δ-niobium(III) nitride / r2SCAN / average DOS within approximately ±0.2 eV of the Fermi level: 0.472 states/eV per atom / Fermi velocity averaged over the Fermi surface: 8.420 10⁵ m/s / G_VRH: 118.8 GPa / polycrystalline Young's modulus (Hill): 317.2 GPa / c11: 656.3 GPa / c12: 153.7 GPa [lab value: shear modulus = 165 GPa (Voigt average of elastic constants measured by neutron scattering), Young's modulus = 400 GPa (sound velocity), C11 = 608 GPa (295 K, neutron scattering), C12 = 134 GPa (295 K, neutron scattering)]
tetragonal InNaO in P4/mmm, No. 123 / RPBE (remark: doubtful) / Fermi velocity averaged over the Fermi surface: 5.699 10⁵ m/s
monoclinic Re2Mo2SeTe7 in Pm, No. 6 / MACE-MPA-0 (machine-learned potential) (remark: doubtful: it includes the strain energy of another functional's geometry) / E_form: -0.18 eV per atom
Heusler CuRh2Sn / revPBE (remark: doubtful: it includes the strain energy of another functional's geometry) / E_form: -0.31 eV per atom
cubic iron platinum (FePt) in Pm-3m, No. 221, constrained to the FeCo lattice / MACE-MPA-0 (machine-learned potential) (remark: without LO-TO splitting) / highest Γ-point phonon frequency: 293 cm⁻¹
tetragonal lanthanum orthotantalate (LaTaO4) in P-4m2, No. 115 / PBEsol / harmonic average of the effective mass of holes over crystal directions: 5.438 mₑ
trigonal WZrS3Se in P3m1, No. 156, at 2 gigapascals / GFN1-xTB (tight binding) (remark: doubtful: it relaxed to a cell whose proportions differ from the given one's by over 8%) / average DOS within approximately ±0.2 eV of the Fermi level: 0.453 states/eV per atom
monoclinic Al4P2AsSb in Cm, No. 8 / GFN1-xTB (tight binding) / lowest zone-center optical phonon frequency (negative if imaginary): 13.24 cm⁻¹
monoclinic TaNbO5 in Pm, No. 6 / PBEsol / volume per atom: 13.7 Å^3/atom
SnO, sheet / HSEsol / EA: 2.19 eV
monoclinic Pb2SSeTe2 in C2/m, No. 12 / SevenNet-0 (machine-learned potential) / G_VRH: 5.86 GPa / polycrystalline Young's modulus (Hill): 15.07 GPa / Voigt-Reuss-Hill Poisson ratio ν_VRH: 0.287 / polycrystalline P-wave velocity: 1.849 km s⁻¹ / vt (polycrystal): 1.011 km s⁻¹ / Debye temperature from elastic constants: 100.1 K
Ga2SeS in R3m / PBE+D3(BJ) (remark: doubtful) / length of lattice vector c: 23.50 Å
Sc2In3AlN6 in Pm / r2SCAN / cell length a: 5.520 Å / lattice parameter b: 3.208 Å / length of lattice vector c: 7.846 Å / crystal density: 6.518 g/cm^3 / mean nearest-neighbor separation: 2.216 Å / angle β between the conventional lattice vectors a and c: 90.28 degrees
La3Ga2Al2Cl in Cm, +1.6% uniaxial strain along [010] / RPBE / average DOS within approximately ±0.4 eV of the Fermi level: 0.421 states/eV per atom
hexagonal ScV2N2Cl in P-6m2, No. 187 / PBEsol / average DOS within approximately ±0.2 eV of the Fermi level: 0.667 states/eV per atom
monoclinic NaNiSn3O8 in Cm, No. 8 / r2SCAN / magnetic moment: 0.08 μB per atom